DFT-LDA gives cubic BaHfAl4 (F-43m) ((111) in-plane biaxial strain of +2%) a DOS within ~0.2 eV of E_F of 0.729 states/eV per atom.
r2SCAN meta-GGA gives cubic TmCd (Pm-3m) (in the TmZn lattice) (remark: doubtful) a DOS within ~0.2 eV of E_F of 3.643 states/eV per atom.
RPBE predicts that tetragonal Pb2BiTaO6 (P4/mmm) (in the Ba2BiTaO6 lattice) has a DOS within ~0.2 eV of E_F of 0.110 states/eV per atom.
PW91 predicts that cubic LiMg2Ag (Fm-3m) ([111] axis strained uniaxially by -0.75%) has a DOS within ~0.2 eV of E_F of 0.342 states/eV per atom, an avg. Fermi velocity v_F of 10.35 10⁵ m/s, a strain energy of 0.366 meV per atom and a uniaxial stress σ (positive in tension) of -0.735 GPa.
WC gives tetragonal SrPbRu2O6 (I-42m) ((110) in-plane biaxial strain of -2%) a DOS within ~0.2 eV of E_F of 0.661 states/eV per atom, a near-E_F spin polarization of -18.23 % and a maximum site-projected spin moment of 0.722 Bohr magnetons.
vdW-DF predicts that cubic Li2RhAl (F-43m) ([110] axis strained uniaxially by +3.6%) has a DOS within ~0.2 eV of E_F of 0.354 states/eV per atom, an avg. Fermi velocity v_F of 7.253 10⁵ m/s and a uniaxial stress σ (positive in tension) of 3.487 GPa.
r2SCAN+D3(BJ) predicts that hexagonal MoReSe4 (P-6m2) (pressure: 1.5 GPa) has a DOS within ~0.2 eV of E_F of 0.591 states/eV per atom.
GGA-PBE predicts that RuPt2NiGe4 (Pm) has a DOS within ~0.2 eV of E_F of 0.366 states/eV per atom.
revPBE gives Zr2Nb2MoC5 (R-3m) a DOS within ~0.2 eV of E_F of 0.335 states/eV per atom.
GGA-PBEsol predicts that trigonal Ga2NP (P3m1) (pressure: 5 GPa) has a DOS within ~0.2 eV of E_F of 0.080 states/eV per atom.
rev-vdW-DF2 predicts that trigonal ordered Ge0.5Si2Sn0.5C2 (P3m1) (pressure: 6 GPa) has a DOS within ~0.2 eV of E_F of 0.193 states/eV per atom.
revPBE gives Ni4MgGa (P-6m2) (at 10 GPa) a DOS within ~0.2 eV of E_F of 0.760 states/eV per atom.
r2SCAN meta-GGA predicts that rock-salt TiN (Fm-3m) has a DOS within ~0.2 eV of E_F of 0.395 states/eV per atom and an avg. Fermi velocity v_F of 7.495 10⁵ m/s.
r2SCAN meta-GGA gives tetragonal Au4NCl (I-4m2) a DOS within ~0.2 eV of E_F of 0.184 states/eV per atom.
optB86b-vdW predicts that orthorhombic Cd5Al3 (Amm2) has a DOS within ~0.2 eV of E_F of 0.367 states/eV per atom.
rVV10 gives TiSTe (P3m1) (remark: doubtful) a DOS within ~0.2 eV of E_F of 0.397 states/eV per atom.
SCAN predicts that rhombohedral Fe2Co (R32) ((0001) in-plane biaxial strain of -2.25%) has a DOS within ~0.2 eV of E_F of 1.295 states/eV per atom.
GGA-PBE predicts that orthorhombic PbB2CGe (Ima2) has a DOS within ~0.2 eV of E_F of 0.185 states/eV per atom.
As measured, Co (Fm-3m) has a Young's modulus of 199.7 GPa (β (fcc), 298 K) and a C11 of 225 GPa (298 K). As measured, Co (hcp, P63/mmc) has a shear modulus of 76.4 GPa. GGA-PBE gives face-centered cubic Co a DOS within ~0.2 eV of E_F of 1.181 states/eV per atom, an avg. Fermi velocity v_F of 3.718 10⁵ m/s, a near-E_F spin polarization of -73.50 %, a G_H of 101.5 GPa, a Young's modulus (Voigt–Reuss–Hill average) of 261.8 GPa and an elastic stiffness constant C11 of 288.2 GPa.
LDA (VWN) gives NiAl2 (Fm-3m) (on the lattice of AuAl2) a DOS within ~0.2 eV of E_F of 0.497 states/eV per atom, an avg. Fermi velocity v_F of 8.319 10⁵ m/s and a maximum site-projected spin moment of 0.000 Bohr magnetons.
DFT-LDA gives orthorhombic Ga4As3Bi (Pmm2) a DOS within ~0.2 eV of E_F of 0.022 states/eV per atom.
r2SCAN+rVV10 gives tetragonal Cu2Sb (P4/nmm) a DOS within ~0.2 eV of E_F of 0.270 states/eV per atom.
TPSS gives trigonal MoRe (P3m1) (pressure: 8 GPa) a DOS within ~0.2 eV of E_F of 1.099 states/eV per atom and an avg. Fermi velocity v_F of 3.795 10⁵ m/s.
WC predicts that B2 RuSi (remark: doubtful) has a DOS within ~0.2 eV of E_F of 0.132 states/eV per atom.
GGA-PBEsol gives hexagonal Hf3P2S3 (P-62m) ((0001) in-plane biaxial strain of +1%) a DOS within ~0.2 eV of E_F of 0.140 states/eV per atom.
GGA-PBE predicts that hexagonal close-packed Y has a DOS within ~0.2 eV of E_F of 1.990 states/eV per atom and an avg. Fermi velocity v_F of 2.569 10⁵ m/s.
GGA-PBEsol gives tetragonal AgGaO2 (I-42d) (remark: doubtful) a DOS within ~0.2 eV of E_F of 0.039 states/eV per atom.
GGA-PBE predicts that tetragonal PdNiGe (P4/nmm) ((001) in-plane biaxial strain of +3%) has a DOS within ~0.2 eV of E_F of 0.204 states/eV per atom, a strain energy of 16.80 meV per atom and a mean in-plane normal stress in the tension-positive convention of 6.104 GPa.
rev-vdW-DF2 gives hexagonal ReSeTe (P-6m2) (in the WSeTe lattice) a DOS within ~0.2 eV of E_F of 0.904 states/eV per atom, a near-E_F spin polarization of 8.55 % and a maximum site-projected spin moment of 0.414 Bohr magnetons.
r2SCAN meta-GGA predicts that monoclinic RuBi2FeO6 (C2/m) has a DOS within ~0.2 eV of E_F of 0.344 states/eV per atom, a near-E_F spin polarization of -82.96 % and a maximum site-projected spin moment of 3.803 Bohr magnetons.
GGA-PBE gives hexagonal MoRe6Co (P-6m2) (+3% (11-20) biaxial strain, out-of-plane dimension fixed) (remark: doubtful: the average over energy may be far from the value at the Fermi level itself, and can even change the other way) a DOS within ~0.2 eV of E_F of 0.927 states/eV per atom.
PBE+D3(BJ) predicts that hexagonal NbMoS4 (P-6m2) ([11-20] axis strained uniaxially by +0.5%) has a DOS within ~0.2 eV of E_F of 0.430 states/eV per atom, a strain energy of 0.201 meV per atom and a uniaxial stress σ (positive in tension) of 0.908 GPa.